{"formula": "Ag2BaS4Si", "sg": "I222", "xc": "HSE", "calculated electronic band gap [eV]": 1.94, "experiment": "Ag2BaS4Si (I-42m): band gap = 2.32 eV (powder, diffuse reflectance)"}
{"formula": "Li2AlRhO4", "sg": "C2/m", "xc": "r²SCAN", "net magnetization [μB per atom]": 0.00}
{"formula": "ordered Ba0.2Ca0.8S", "sg": "C2/m", "xc": "r²SCANh", "net magnetization [μB per atom]": 0.00}
{"formula": "strontium metaborate", "sg": "Pbcn", "xc": "HSE", "HSE06 band gap [eV]": 6.83}
{"formula": "AlCl6Fr3", "sg": "P2_1/c", "xc": "r²SCAN+rVV10", "ΔE_f [eV per atom]": -2.13}
{"formula": "PbHfF6", "sg": "Cmme", "xc": "r²SCAN+rVV10", "D_calc [g/cm^3]": 7.57, "energy above the convex hull of competing phases [meV atom⁻¹]": -5, "cohesive energy [eV per atom]": 5.47}
{"formula": "calcium metaborate", "sg": "P6_322", "xc": "the learned potential PET-MAD, at its own relaxed structure and not DFT's", "volume V from ML-potential-only geometry optimization [A^3/atom]": 9.14, "energy of formation from structural optimisation using only a machine-learning force field [eV per atom]": -2.874, "ML-predicted energy above hull at the ML-relaxed geometry [meV atom⁻¹]": 67}
{"formula": "phospham", "sg": "C2", "xc": "r²SCAN", "net magnetization [μB per atom]": 0.00}
{"formula": "Ba3Mn4Pb2Bi2", "sg": "I4/mmm", "xc": "r²SCAN", "D_calc [g/cm^3]": 7.05, "energy above the convex hull of competing phases [meV atom⁻¹]": 114, "cohesive energy [eV per atom]": 3.14, "electronic DOS g(E_F) [per eV per atom]": 0.03}
{"formula": "potassium cyanide", "sg": "R-3m", "xc": "r²SCAN", "D_calc [g/cm^3]": 1.87, "energy above the convex hull of competing phases [meV atom⁻¹]": 149, "cohesive energy [eV per atom]": 4.77, "experiment": "KCN (Fm-3m): density = 1.5 g/cm³ (298 K)"}
{"formula": "bismuth monobromide", "sg": "C2/m", "xc": "r²SCAN+rVV10", "cell volume per atom [A^3/atom]": 34.8}
{"formula": "LiVPO4", "sg": "Cmcm", "xc": "r²SCAN+U", "D_calc [g/cm^3]": 3.59, "energy above the convex hull of competing phases [meV atom⁻¹]": -9}